## 1T-CrTe2
r²SCAN+rVV10 results
remark: doubtful: it includes the strain energy of another functional's geometry
E_f: -0.36 eV atom⁻¹

## O3 Sc2 (space group No. 167)
DFT-PBE results
remark: doubtful: it includes the strain energy of another functional's geometry
E_f: -3.53 eV atom⁻¹
measured: O3 Sc2 (cubic, Ia-3): formation enthalpy -3.957 eV/atom

## Ga1 In5 S1 Se5 (space group No. 8), isolated sheet, layer count 1
PET-OMat-S+D3(BJ) (machine-learned potential) results
E_f: -0.45 eV atom⁻¹

## AlIn2GaTe3Se (space group Immm)
optB86b-vdW results
remark: doubtful: it includes the strain energy of another functional's geometry
E_f: -0.28 eV atom⁻¹

## gamma-TiAl (space group P4/mmm)
DFT-PBEsol results
remark: doubtful: it includes the strain energy of another functional's geometry
E_f: -0.41 eV atom⁻¹
measured: formation enthalpy -72.7 kJ/mol

## Al2 As3 Ga1 In1 Sb1 (space group No. 8)
DFT-r2SCAN results
E_f: -0.43 eV atom⁻¹

## Al1 Ga6 In1 Sb8 (space group No. 216)
PET-OMat-S (machine-learned potential) results
E_f: -0.13 eV atom⁻¹

## Br5 Cd1 Cl1 Cs2 Pb1 (space group No. 123)
PET-OMat-S (machine-learned potential) results
E_f: -1.44 eV atom⁻¹

## C5 Ge18 Sn1 (space group No. 157)
LAK results
remark: doubtful: it includes the strain energy of another functional's geometry
E_f: 0.56 eV atom⁻¹

## CuNi (space group P4/mmm)
DFT-PBE results
remark: doubtful: it includes the strain energy of another functional's geometry
E_f: 0.03 eV atom⁻¹

## YCBr (space group C2/m), sheet, 1 layer
PBE+D3(BJ) results
E_f: -1.23 eV atom⁻¹

## Si3C2 (space group Cm)
DFT-PBEsol results
remark: doubtful: it includes the strain energy of another functional's geometry
E_f: 0.40 eV atom⁻¹